DFT results

DFT (r2SCAN) gives MnSi₂ (Fm3̄m) a cell volume per atom of 14.2 Å³ per atom. PET-OMAD-S+D3(BJ) (machine-learned potential) gives β-InSe a cell volume per atom of 27.5 Å³ per atom. PET-OMat-S (machine-learned potential) predicts that AlNiRu₂ (P2/m) (pressurized to 5 GPa) has a cell volume per atom of 12.9 Å³ per atom. DFT (r2SCAN) gives NiAs-type BiNi a cell volume per atom of 19.2 Å³ per atom. rev-vdW-DF2 predicts that Mo3WTe8 (Imm2) has a cell volume per atom of 25.4 Å³ per atom. Stillinger-Weber (force field) gives GaN (ε_[11̄00] = -1.2%, uniaxial) a cell volume per atom of 11.4 Å³ per atom. Measurements on unstrained GaN (P63mc) find a volume of 11.52 Å³/atom (diffraction). SevenNet-0 (machine-learned potential) predicts that Al₉Ir₂ (P2₁/c) has a cell volume per atom of 16.4 Å³ per atom. Experiment gives Al9Ir2 (P21/c) a volume of 16.23 Å³/atom (diffraction). optB86b-vdW gives cubic perovskite O₃SnSr a cell volume per atom of 13.6 Å³ per atom. As measured, O3SnSr (Pnma) has a volume of 13.07 Å³/atom (diffraction). PET-OMAD-S (machine-learned potential) predicts that Si₂TiZr (Pmn2₁) (ε_[010] = -1.5%, uniaxial) has a cell volume per atom of 15.8 Å³ per atom. DFT (PBEsol) predicts that AlO₃Sc (Cm) has a cell volume per atom of 10.7 Å³ per atom. In the lab, AlO3Sc (Pnma) shows a volume of 9.30 Å³/atom (293 K, diffraction). DFT (PBEsol) gives Hf₂N₅Ti₃ (Immm) (biaxially strained by -0.8% in the (001) plane) a cell volume per atom of 10.1 Å³ per atom. PET-OMat-S+D3(BJ) (machine-learned potential) predicts that trigonal LiNbO₃ (ε_[0001] = -1.6%, uniaxial) has a cell volume per atom of 10.6 Å³ per atom. In the lab, unstrained LiNbO3 (R3c) shows a volume of 10.55 Å³/atom (diffraction). MACE-MPA-0+D3(BJ) (machine-learned potential) predicts that BaCaO₆Zr₂ (I4̄2m) has a cell volume per atom of 14.2 Å³ per atom. PET-OMAD-S (machine-learned potential) predicts that MoN₅Nb₂Ti₂ (Cm) (biaxially strained by +1.2% in the (001) plane) has a cell volume per atom of 10.0 Å³ per atom. DFT (PBE) gives Sb₂TaW (P6̄m2) a cell volume per atom of 20.7 Å³ per atom. DFT-LDA predicts that Cu (I4/mmm) has a cell volume per atom of 10.9 Å³ per atom. In the lab, Cu (Fm-3m) shows a volume of 11.81 Å³/atom (diffraction). DFT (PBE) gives Pd₂PtSi₄Ti (Pm) a cell volume per atom of 15.2 Å³ per atom. PET-OMAD-S (machine-learned potential) predicts that PbFCl-type ClLaO (biaxially strained by +1.5% in the (100) plane) has a cell volume per atom of 20.1 Å³ per atom. Experimentally, unstrained ClLaO (P4/nmm) has a volume of 19.46 Å³/atom (diffraction). DFT (PBE) predicts that PdSi (P2₁3) has a cell volume per atom of 14.5 Å³ per atom. In experiments on PdSi (Pnma), the volume is 14.65 Å³/atom (diffraction). GFN1-xTB (tight binding) predicts that Mo₄SSe₇ (P3m1) (remark: doubtful: it relaxed to a cell whose proportions differ from the given one's by over 8%) has a cell volume per atom of 20.0 Å³ per atom. DFT (PBE) predicts that Co₅NiTi₄ (P4/mmm) (ε_[100] = +1.6%, uniaxial) has a cell volume per atom of 12.7 Å³ per atom. DFT (PBEsol) gives Ge₂NiTi (Pmn2₁) a cell volume per atom of 14.3 Å³ per atom. DFT (PBEsol) predicts that CdPbSSe (R3m) (+1% biaxial strain in the (10-10) plane) has a cell volume per atom of 24.1 Å³ per atom. MACE-MPA-0 (machine-learned potential) predicts that C₃HfV₄ (P6₃/mmc) (pressurized to 5 GPa) has a cell volume per atom of 11.1 Å³ per atom. Vashishta (force field) gives 21R-CSi (biaxially strained by +0.8% in the (0001) plane) a cell volume per atom of 10.4 Å³ per atom. Measurements on unstrained CSi (P3m1) find a volume of 10.34 Å³/atom (diffraction). PET-OMat-S (machine-learned potential) gives full-Heusler NbFe2Al (Fm-3m) (+0.75% biaxial strain in the (001) plane) a cell volume per atom of 13.1 Å³ per atom. DFT (PBEsol) gives scotlandite (O₃PbS) a cell volume per atom of 14.5 Å³ per atom. Measurements on it find a volume of 14.77 Å³/atom (diffraction). DFT (PBE) gives AlSb a cell volume per atom of 30.1 Å³ per atom. In experiments on it, the volume is 28.86 Å³/atom (diffraction). DFT (PBE) gives As₂Ga₇P₅ (R3m) (biaxially strained by +3% in the (101̄0) plane) a cell volume per atom of 22.6 Å³ per atom. DFT (PBE) predicts that AlCo₂Nb (P4/mmm) has a cell volume per atom of 12.8 Å³ per atom. DFT (r2SCAN) gives AgC₂Co₆Ti (P4/mmm) (remark: doubtful) a cell volume per atom of 10.9 Å³ per atom. PET-OMAD-S (machine-learned potential) gives BrIn (Pm3̄m) a cell volume per atom of 29.1 Å³ per atom. As measured, BrIn (Cmcm) has a volume of 32.67 Å³/atom (diffraction).